vdW-DF2 gives a nanosheet of WMoS2Se2 in P2/m (number of layers: 3) a calculated smallest direct gap of 1.591 eV. In the lab, WMoS2Se2 (alloy, P63/mmc) shows an optical gap of 1.74 eV (nanostructure, UV-Vis absorbance).
HISS+SOC predicts that Ga3PAs2 in C2221 has a calculated smallest direct gap of 2.050 eV.
GGA-PBEsol gives a (100) slab of Cd4ZnSeTe4 in I-4m2 (thickness t = 9.0 Å) a calculated smallest direct gap of 1.347 eV.
LDA predicts that the (11-20) surface of YH2Cl in P6/mmm (15.2 Å film) has a calculated smallest direct gap of 0.643 eV.
optPBE-vdW gives the (100) surface of LuHOSe in P21/m (5.1 Å film) a calculated smallest direct gap of 2.391 eV.
r²SCAN gives the (100) surface of MgZnO2 in Pmma (6.4 Å film) a calculated smallest direct gap of 2.903 eV. Measurements on MgZnO2 (alloy, P63mc) find a band gap of 4.5 eV (film).
rev-vdW-DF2 predicts that a sheet of Ga2SeS in P-3m1 (3 layers) has a calculated smallest direct gap of 1.489 eV.
HSE predicts that a (110) slab of chalcopyrite ZnGeN2 (thickness t = 6.4 Å) has a calculated smallest direct gap of 2.868 eV. In the lab, bulk ZnGeN2 (beta-NaFeO2-type orthorhombic, Pna21) shows a band gap of 3.4 eV (powder, UV-vis diffuse reflectance).
HSE gives a (010) slab of Pb3SeTe2 in Pmmn (thickness t = 6.4 Å) a calculated smallest direct gap of 1.668 eV.
HSE predicts that a (11-20) slab of MgHg2ZnS4 in R3m (thickness t = 8.0 Å) has a calculated smallest direct gap of 2.492 eV.
r²SCAN gives the (0001) surface of Na3ScBr6 in P-31c (6.5 Å film) a calculated smallest direct gap of 3.985 eV.
HSE predicts that the (100) surface of AgCd2GaSe4 in I-42m (6.0 Å film) has a calculated smallest direct gap of 2.125 eV. Experiment gives bulk AgCd2GaSe4 (Pmn21) a band gap of 1.7 eV (293 K, optical absorption edge).